First-principles data

crystal; symmetry; case; expt.; theory; remark; result
monoclinic Ag32Sn7RuSe32; Cm; -; -; r2SCAN+rVV10; -; "calculated density 6.63 g/cm3; signed distance to the hull of all other phases (positive above) 57 meV per atom; cohesive energy Ec 3.22 eV/atom"
(1-10)-oriented triclinic Nb48Si15P surface; P1; -; -; DFT-r2SCAN; -; surface energy γ 2.18 J m⁻²
Ta4Ni2C; Fd-3m; (311) surface, no spin; -; DFT-r2SCAN; -; surface energy γ 3.16 J m⁻²
marcasite-type RuSb2; Pnnm; (101) surface; -; DFT-r2SCAN; -; surface energy γ 1.14 J m⁻²
orthorhombic YRuSn2; Cmcm; -; -; DFT-r2SCAN; -; volume per atom 21.7 Å³ per atom
MgZr; P4/mmm; -; -; DFT-r2SCAN; -; volume per atom 22.4 Å³ per atom
Heusler Co2FeSn; Fm-3m; (110) surface; -; DFT-r2SCAN; on (110), next to Co and Fe; "activation barrier Ea for H2O(ads) dissociation calculated with the r2SCAN functional 0.55 eV; r2SCAN H2O(g) dissociative chemisorption barrier 0.15 eV; adsorption energy ΔE_ads of H2O dissociated into neighboring fragments, calculated with r2SCAN -0.91 eV; r2SCAN transition-state energy for H2O dissociation 0.154 eV"
Mg3WO6; P21/c; -; -; DFT-r2SCAN; -; ε_elec from r2SCAN 4.11
tetragonal thulium phosphate (TmPO4); I41/amd; -; formation enthalpy -1965 kJ/mol (powder, 298.15 K, oxide-melt solution calorimetry); DFT-r2SCAN; -; ΔHf -3.35 eV/atom
monoclinic Hf3SnO8; P2; -; -; DFT-HSE06; -; calculated VBM–CBM gap 5.51 eV
cubic Ca3Rh4Sn4; I-43m; Va_{Sn} (q = 0) center; -; DFT-r2SCAN; -; total magnetic moment difference (cell with one vacancy minus perfect cell) 0.00 Bohr magnetons
Sc2SiS; Cmcm; -; -; DFT-HSE06; -; volume per atom 17.8 Å³ per atom
orthorhombic sodium germanate (Na2GeO3); Cmc21; (100) surface plane; -; DFT-r2SCAN; -; surface energy γ 0.46 J m⁻²
monoclinic Sr7PbTi12O32; Cm; -; -; DFT-HSE06; -; ΔHf -3.15 eV/atom
trigonal Rb2IrF6; P-3m1; -; -; DFT-r2SCAN; -; incompressibility 30 GPa
tetragonal Ba2ZnN2; I4/mmm; -; -; DFT-HSE06; -; "Nv*K* (electrons, HSE06) 2.6; me* (HSE06, lightest direction) 0.36 mₑ; me* (HSE06, heaviest direction) 1.05 mₑ; minimum vertical separation between the two lowest conduction bands near the CBM (HSE06) 1.33 eV; assured n-type complexity factor calculated with the HSE06 hybrid functional 2.6; assured electron density-of-states effective mass (HSE06) 1.22 mₑ"